Simulation summary

Bi2GeTe4 [C2/m] was studied in MACE-MPA-0 (machine-learned potential) (remark: without LO-TO splitting), where its highest zone-center phonon equals 143 cm⁻¹. In experiments on Bi2GeTe4 (R-3m), the highest zone-centre phonon is 159.8 cm⁻¹ (single crystal, 4 K, Raman scattering).
Within r²SCAN, Ag3 P1 S4 [No. 215] ((111)-plane biaxial strain: +0.5%) (remark: without LO-TO splitting) is found to have a highest zone-center phonon of 478 cm⁻¹.
Cd6 Te7 Zn1 [No. 160] was studied in PBEsol, where its elastic constant C13 equals 28.64 GPa, its elastic constant C33 equals 71.72 GPa, its elastic constant C44 equals 13.03 GPa, its Poisson's ratio (Hill average) equals 0.342, its longitudinal speed of sound in a polycrystal equals 3.264 km/s and its transverse speed of sound in a polycrystal equals 1.600 km/s.
Er1 O2 Sc1 [No. 166] was studied in PBEsol, where its formation energy equals -2.9 eV per atom.